PBEsol run on thallium bismuth selenide in R-3m, rhombohedral finished: mean atomic volume = 29 Å3/atom
PET-MAD-S 1.6 (machine-learned potential) run on Cr3Co3Ir2 in P-6m2, +0.8% biaxial strain in the (0001) plane finished: strain energy per atom = 1.939 meV/atom, ⟨σ_∥⟩ (tension positive) = 3.178 GPa
PBEsol+U run on TiO2 in Pnma, +1.5% shear strain between [100] and [010] finished: ⟨ε_∞⟩ = 4.075, orientationally averaged refractive index in the long-wavelength limit = 2.019 [measured: unstrained TiO2 (phase not stated): refractive index 2.7 (in the visible); unstrained TiO2 (rutile, P42/mnm): electronic permittivity 7.37 (weighted mean over directions)]
revPBE run on barium indium niobate in P4/mmm, tetragonal, +3% biaxial strain parallel to (001), zero out-of-plane strain (remark: doubtful) finished: directionally averaged hole effective mass (harmonic mean) = 0.718 m_e
MEAM (force field) run on Al3Ni2Co2 in R-3m, rhombohedral, (0001)-plane biaxial strain: -1.2% finished: mean atomic volume = 13 Å3/atom
PBE run on PbHfBa2O6 in P4/mmm, tetragonal, (001)-plane biaxial strain: +1% (remark: doubtful: the gap is so narrow that the bands may be inverted) finished: directionally averaged hole effective mass (harmonic mean) = 1.591 m_e
PBEsol run on PbSnSe2 in P4/nmm, tetragonal finished: length of lattice vector a = 4.252 Å, cell length c = 12.08 Å, density ρ = 7.360 g/cm^3, average nearest-neighbor distance ⟨d_NN⟩ = 2.977 Å
PBE run on SnGe in P6_3/mmc, hexagonal finished: density of electronic states g(E) within roughly 0.2 eV on either side of the Fermi level = 0.520 states/eV per atom, average v_F = 9.757 10⁵ m/s
PBE run on Zr2SrBaO6 in P4/mmm, tetragonal, +0.8% uniaxial strain parallel to [100] finished: computed minimum direct band gap = 3.499 eV
PW91 run on PtVSi in F-43m, cubic finished: density of electronic states g(E) within roughly 0.2 eV on either side of the Fermi level = 0.761 states/eV per atom, average v_F = 1.690 10⁵ m/s, spin polarisation in the vicinity of the Fermi level = 99.47 %, largest single-site spin moment (m_max) = 1.119 μ_B
PBE run on Ga3P2Sb in P3m1, on the lattice of In3P2Sb finished: computed energy gap = 0.0 eV [measured: Ga3P2Sb (alloy, F-43m): band gap 1.7 eV (film, spectroscopic ellipsometry)]
PBE run on AlScN2 in Cm, monoclinic, with the lattice vectors of GaAlN2 finished: directionally averaged hole effective mass (harmonic mean) = 3.006 m_e
PBEsol run on alpha′-FeCo finished: density of electronic states g(E) within roughly 0.2 eV on either side of the Fermi level = 0.723 states/eV per atom, average v_F = 3.862 10⁵ m/s, spin polarisation in the vicinity of the Fermi level = -55.94 %, largest single-site spin moment (m_max) = 2.739 μ_B, direction-averaged Drude plasma frequency = 6.369 eV, ρ × λ (directional average) = 7.373 10⁻¹⁶ Ω m² [measured: ordered moment 2.8 μB (for Fe, ordered alloy, approximate, neutron diffraction and magnetization)]
PET-OMat-S (machine-learned potential) run on SnTiS4 in Pc, monoclinic, (001)-plane biaxial strain: +2.4% (remark: doubtful: it relaxed to a cell whose proportions differ from the given one's by over 8%) finished: mean atomic volume = 22 Å3/atom
PET-OMat-S (machine-learned potential) run on NiPt2CoFe4 in Cm, monoclinic finished: mean atomic volume = 13 Å3/atom
Stillinger-Weber (force field) run on Hg6S5Te in P3m1, trigonal finished: lowest optical phonon frequency at Γ (imaginary shown as negative) = 23.63 cm-1
WC run on Ge3Si in P6_3mc, hexagonal finished: computed energy gap = 0.2 eV
r2SCAN run on ZnCu2MgO4 in Pmmm, orthorhombic finished: E_f = -1.5 eV/atom
PBE run on TaSi2C3 in P3m1, trigonal, (11-20)-plane biaxial strain: -0.5% finished: length of lattice vector a = 3.163 Å, cell length c = 16.15 Å, density ρ = 6.459 g/cm^3, average nearest-neighbor distance ⟨d_NN⟩ = 1.934 Å, distance from silicon to the closest atom in its first coordination shell = 1.899 Å, longest Si–neighbour distance in the first coordination sphere = 1.940 Å
PBEsol run on bismuth tantalate in Cmmm, orthorhombic (remark: doubtful) finished: electron band mass = 0.60 m_e
PBEsol run on Mn4P in Pm-3m (remark: not the ground state; doubtful: it includes the strain energy of another functional's geometry) finished: E_f = 0.6 eV/atom
revPBE run on YSeH in P-6m2, +1.5% biaxial strain in the (0001) plane finished: mean atomic volume = 17 Å3/atom
PBE run on Mo3Sb2 in R-3m, at 6 GPa finished: density of electronic states g(E) within roughly 0.2 eV on either side of the Fermi level = 0.771 states/eV per atom
r2SCAN run on CoI2 in C2/m finished: computed energy gap = 0.5 eV